the gas-phase reaction Si(NC4H8)(OMe)3 → Si(OMe)3 + NC4H8, NC4H8: pyrrolidino / PBE0-D3(BJ) (remark: not checked against measurements) / bond dissociation enthalpy at 298 K 399.9 kJ mol⁻¹ / reaction entropy at 298 K and 1 bar 194 J/(mol K)
pyridine adsorbed on Ru(0001), with a quarter layer of O in hcp hollows (2×2), coverage 0.99 × 10¹⁴ cm⁻², molecular state / r2SCAN+rVV10 (remark: not checked against measurements) / E$_{slab}$+ads − E$_{slab}$ − E$_{ads}$,free -1.59 eV
RbC$_8$ (Fddd), r2SCAN-relaxed structure, a < b < c / LAK + Boltzmann transport with a constant mean free path (remark: the same calculation in r2SCAN missed its lab check; so anisotropic that a polycrystal's value can lie far from the mean) / Hall carrier concentration n$_H$ at 295 K (from the magnitude of the mean R$_H$) 2.31 ×10²² cm⁻³ / Hall mobility per nm of mean free path at 295 K 1.19 cm2/V·s
the reaction Ta(N(CH3)2)2* + H* → Ta(N(CH3)2)* + HN(CH3)2* on N-terminated ε-TaN(10-11) / harmonic transition-state theory on rev-vdW-DF2 (remark: this method missed its lab check on barriers; the saddle is only one stage's, and another may be higher; DFT didn't follow the whole path) / log10 of the forward rate coefficient in s⁻¹ per surface site at 200 °C, for unit coverages of the reactants -9.1 / log10 of the forward rate coefficient in s⁻¹ per surface site at 300 °C, for unit coverages of the reactants -5.3 / log10 of the forward rate coefficient in s⁻¹ per surface site at 400 °C, for unit coverages of the reactants -2.6 / log10 k$_b$ (s⁻¹ per site, unit coverages) at 300 °C 4.0
ZrN (Fm$\bar{3}$m), nickel interstitial migration / PBEsol on r2SCAN geometries (remark: not checked against measurements) / migration barrier in all three dimensions 0.56 eV / highest saddle-point energy along the Ni diffusion path relative to bulk Ni 6.31 eV
F-covered bixbyite In$_2$O$_3$(111) with 3.4 F atoms per nm², reaction In* + 3 F* + Hhfac(g) → In vacancy + InF2(hfac)(g) + HF(g) at a top In atom (originally bonded to 3 O and 3 F), A = 1.78 nm² per surface cell / HSE06-D3(BJ)//r2SCAN+rVV10 (remark: r2SCAN+rVV10 missed its lab check on which materials etch) / overall reaction energy per atom removed 5.38 eV
H$_2$(ads) + F(ads) → HF(ads) + H(ads) on Al/Rh-terminated RhAl(110) / harmonic transition-state theory on optB88-vdW//rev-vdW-DF2 (remark: the same calculation in rev-vdW-DF2 missed its lab check on barriers) / log10 of the forward rate coefficient in s⁻¹ per surface site at 200 °C, for unit coverages of the reactants 4.7 / log10 of the forward rate coefficient in s⁻¹ per surface site at 300 °C, for unit coverages of the reactants 6.1 / log10 of the forward rate coefficient in s⁻¹ per surface site at 400 °C, for unit coverages of the reactants 7.1 / log10 k$_b$ (s⁻¹ per site, unit coverages) at 300 °C 11.8
Mo(110), with half a layer of O in threefold hollows (2×1), Xe atom (no bond to the surface) of reacted XeF2 (split into Xe (with no bond to the surface) and 2 × F (on Mo)), coverage 0.89 per nm² / PBEsol ΔSCF on r2SCAN+rVV10 geometries (remark: not checked against measurements; other products may be lower) / xenon 3d5/2 core-electron binding energy shift (ΔCEBE) from Xe bonded to 2 F in gaseous XeF$_2$, after addition of the work function of the surface without adsorbate -4.53 eV
t-Hf$_{0.5}$Zr$_{0.5}$O$_2$ (112) slab in vacuum (P42/nmc, 8 cation layers), 3.6 x 3.6 x 5.2 Å reference cell for hkl, interleaved Hf and Zr planes, top and bottom surfaces each with 3 HF adsorbed per 37 Å² cell / r2SCAN on r2SCAN+rVV10 geometries (remark: not checked against measurements; it may have no barrier to the lower form; sensitive to the arrangement of H; only metastable) / magnitude of the vacuum-level offset between the two faces 0.01 eV
OsAl (Pm$\bar{3}$m), nitrogen interstitial migration / r2SCAN+rVV10 + harmonic transition-state theory on rescaled r2SCAN geometries and vibrations (remark: not checked against measurements) / common logarithm of the diffusion constant in m² s⁻¹ at 100 °C -32.2 / common logarithm of the diffusion constant in m² s⁻¹ at 400 °C -20.5 / common logarithm of the diffusion constant in m² s⁻¹ at 800 °C -15.1 / activation energy for diffusion from the Arrhenius slope at 400 °C 1.95 eV / log10 of the diffusion pre-exponential factor D$_0$ (m²/s) at 400 °C -5.9
4H-SiC, substitutional cobalt on the silicon site, 4H polytype, charge 0, spin 1/2, on the hexagonal site of Si, about Cs symmetry, nucleus: Si with 4 C at 1.88 to 1.90 Å, 3.08 Å from the atom with the most spin, mean of 2 alike / r2SCAN on HSE06 geometries (remark: may be spin-contaminated) / N↑ − N↓ in the atom's Voronoi cell 0.003 electrons
pyridine adsorbed on bare Ge(100), with buckled dimers (p(2×2)), coverage 0.78 × 10¹⁴ cm⁻², molecular state / HSE06-D3//r2SCAN+rVV10 (remark: the same calculation in r2SCAN+rVV10 missed its lab check) / E$_{slab}$+ads − E$_{slab}$ − E$_{ads}$,free -1.56 eV
hydroxylated (001) face of monoclinic-phase HfO$_2$ bearing 7.6 bridging OH groups per square nanometer, surface O atom (bonded to 3 Hf; 1.7 Å below the surface's top heavy atom; one of 4 alike) / PBEsol ΔSCF on r2SCAN+rVV10 geometries (remark: its lab check passed, but had no case like this) / O 1s XPS binding energy on the vacuum scale with single-line experimental calibration 535.31 eV / binding energy offset of the oxygen 1s photoemission peak from the substrate's own peak -0.09 eV
amorphous Ga-Zn-O with Ga:Zn = 1:2, O atom (bonded to 2 Ga and 1 Zn; to 2 Ga and 2 Zn without the defect; 3.98 Å from the defect) at interstitial H (charge +1; as a hydroxyl; nearest metals Zn at 2.3 Å, Zn at 2.4 Å, Ga at 2.5 Å, Zn at 2.5 Å and Zn at 2.6 Å) / HSE06 on r2SCAN geometries (remark: such values missed their lab check; a learned potential made the glass) / ¹⁷O quadrupole coupling C_Q (eQV_zz/h) 5.42 MHz
gas-phase dissociative electron attachment e⁻ + MoO2(NEtMe) → MoO(NEtMe) + O⁻ / B2GP-PLYP-D3(BJ)//ωB97X-D3(BJ) (remark: not checked against measurements) / 0 K thermochemical threshold energy 5.48 eV
RhO2 (P42/mnm) / rev-vdW-DF2 (remark: not checked against measurements; open d shells are described poorly without a U) / formation energy from the elements -0.9 eV atom⁻¹; vs observed: formation enthalpy = -245 kJ/mol (extrapolated from measurements at 850 to 1,050 K, at 298 K, from a solid-state electrochemical cell's emf)